Calculated properties

Crystal & Space group & System & measured & Theory & Remark & Average volume per atom [Å3/atom] \\
\hline
ordered W0.375Mo0.625 & C2, #5 & - & - & PET-OMAD-S (machine-learned potential) & - & 15 \\
La2S2Se & Immm, #71 & - & - & PET-OMat-S+D3(BJ) (machine-learned potential) & - & 32 \\
Hf2TiTe3H6 & Cm & - & - & r²SCAN & - & 13 \\
AgNbNi & P63/mmc, #194 & - & - & rVV10 & - & 16 \\
AuCaP & P63/mmc, #194 & - & volume = 20.47 Å³/atom (diffraction) & DFT-LDA & - & 20 \\
CrMoRu & Imma, #74 & - & - & MACE-MPA-0 (machine-learned potential) & - & 14 \\
BiIn2Se & R-3m, #166 & - & - & DFT-LDA & - & 26 \\
As2In5NP2 & R3m, #160 & - & - & GFN1-xTB (tight binding) & - & 25 \\
Al3Ni2Rh & P4/mmm, #123 & - & - & vdW-DF-C09 & - & 12 \\
KP3 & I4/mcm, #140 & - & - & MACE-MPA-0 (machine-learned potential) & - & 30 \\
F4MgRbTl & I4mm, #107 & under biaxial strain of -2.4% in the (001) plane & - & DFT-LDA & - & 15 \\
AuIr2Mg6 & P-3m1, #164 & - & - & HSE & - & 17 \\
N & P42/mnm & at 1 GPa & - & HSE06+D3 & doubtful: two programs disagree under rVV10 & 18 \\
Pd5SbGe & P4/mmm & - & - & MACE-MPA-0 (machine-learned potential) & - & 17 \\
Mg2HgZn2Te5 & R3m & at 2 GPa & - & r²SCAN & - & 31 \\
CaO8TeZr2 & Cmmm, #65 & under biaxial strain of -3% in the (001) plane & - & HSEsol & - & 12 \\
AlCu2Ti & Fm-3m, #225 & under biaxial strain of +0.8% in the (001) plane & unstrained AlCu2Ti (Fm-3m): volume = 13.66 Å³/atom (diffraction) & MS0 & - & 13 \\
ordered Ba0.5Sr0.5Mg2 & Imm2, #44 & - & - & PET-OMat-S (machine-learned potential) & - & 35 \\
CaSeTe3Zn3 & R3m, #160 & under 4 GPa pressure & - & DFT-LDA & - & 27 \\
SeSiY2 & P4/mmm, #123 & - & - & PET-OMat-S (machine-learned potential) & - & 24 \\
Ca4Mg & I4/m & - & - & TM & - & 37 \\
CaAgSb & P63mc & - & CaAgSb (Pnma): volume = 24.75 Å³/atom (diffraction) & PBEsol+D3(BJ) & - & 23 \\
ZrIr2 & Cmmm & - & ZrIr2 (Fd-3m): volume = 16.61 Å³/atom (diffraction) & HISS & - & 16 \\
In5PAs4 & I-4m2 & - & - & MS1 & - & 28 \\
MoNNb & P4/nmm, #129 & under biaxial strain of +2% in the (001) plane & - & vdW-DF3-opt2 & - & 13 \\
HfAuCu4 & F-43m & at 2 GPa & - & HSE & - & 14 \\
Sc2Se3 & Immm & -0.5% uniaxial strain along [010] & - & GGA-PBEsol & - & 23 \\
Cs2InO4Tl & P2/m, #10 & - & - & GGA-PBEsol & - & 17 \\
Al3As2P & I-4m2, #119 & - & - & GFN1-xTB (tight binding) & - & 22 \\
tin selenide & P3m1, #156 & under biaxial strain of -2.4% in the (0001) plane & unstrained SnSe (Fm-3m): volume = 27.27 Å³/atom (diffraction) & rVV10 & doubtful: it relaxed to a cell whose proportions differ from the given one's by over 8% & 30 \\
wolframite-type scandium niobate & P2/c, #13 & under biaxial strain of +3% in the (001) plane & - & r2SCAN-L & - & 12 \\
cadmium selenide & P42/mnm, #136 & - & CdSe (P63mc): volume = 28.05 Å³/atom (diffraction) & optB88-vdW & - & 31 \\